[HSE06@PBE] wurtzite ZnSe, +0.75% biaxial strain parallel to (0001): calculated minimum vertical band gap = 2.390 eV [measured: unstrained ZnSe (wurtzite, P63mc): band gap 2.83 eV (300 K, direct)]
[PET-OMAD-S (machine-learned potential)] NbAs (space group I41md), +1% biaxial strain in the (001) plane (remark: without LO-TO splitting): highest phonon wavenumber at q = 0 (without LO–TO splitting) = 265 cm^-1 [measured: NbAs (I41md): highest zone-centre phonon 268 cm⁻¹ (at room temperature, by Raman spectroscopy, on a single crystal)]
[PBEsol] Mn2FePtZn4 (space group No. 47): density of states within about 0.2 eV of the Fermi energy = 0.636 states/eV per atom, DOS spin polarization near EF = -50.87 %, largest local magnetic moment (spin contribution) = 3.174 μB
[LAK] GeSiCSn (space group No. 25): density of states within about 0.2 eV of the Fermi energy = 0.254 states/eV per atom, average electron speed at the Fermi level = 8.719 10⁵ m/s
[SevenNet-l3i5 (machine-learned potential)] Hg2SeS (space group No. 115), -2.4% biaxial strain parallel to (100): strain energy per atom = 6.777 meV per atom, half-trace of the in-plane stress tensor (compression negative) = -1.567 GPa
[r²SCAN+SOC] TiZrN2 (space group No. 187): V/N = 10.8 Å³/atom
[PBEsol] sinoite (Si2N2O), -3% biaxial strain parallel to (010) (remark: doubtful): direction-averaged hole mass mh (harmonic mean) = 3.711 m0
[PBEsol] YAlN2 (space group No. 123): K0 = 186 GPa
[rev-vdW-DF2] rock-salt PbSe (space group Fm-3m), +3% uniaxial strain along [110], other dimensions held: lowest ω_opt(Γ) (< 0 if imaginary) = -25.45 cm^-1
[PBE] PdNiB (space group No. 31): density of states within about 0.2 eV of the Fermi energy = 0.340 states/eV per atom
[PBEsol] L12-ordered Fe3Pt, -2.4% biaxial strain parallel to (001): mass density = 12.15 g cm⁻³, average nearest-neighbor distance = 2.545 Å, shortest Fe–neighbor distance in the first coordination shell = 2.545 Å, distance from Fe to its farthest first-shell neighbor = 2.627 Å, ε⊥ (normal to the (001) plane) = 3.794 %
[rigid-ion Morse (force field)] ZrSiO4 (space group F-43m), at 5 GPa: V/N = 23.4 Å³/atom [measured: ZrSiO4 (I41/amd) at ambient pressure: volume 10.88 Å³/atom (diffraction)]
[rSCAN] rock-salt LiCl, +1% [111] uniaxial strain: calculated minimum vertical band gap = 7.043 eV [measured: unstrained LiCl (rock-salt, Fm-3m): band gap 9.5 eV (approximate)]
[LDA] InAlSb2 (space group No. 115), -2.25% biaxial strain parallel to (001) (remark: without LO-TO splitting): highest phonon wavenumber at q = 0 (without LO–TO splitting) = 324 cm^-1
[LDA] alpha-GeSe (space group Pnma), +1.5% uniaxial strain along [001], other dimensions held (remark: doubtful: it relaxed to a cell whose proportions differ from the given one's by over 8%): direction-averaged hole mass mh (harmonic mean) = 0.280 m0, strain energy per atom = 0.503 meV per atom, uniaxial stress σ (positive in tension) = 0.696 GPa
[vdW-DF] AuAg (space group No. 166): V/N = 18.8 Å³/atom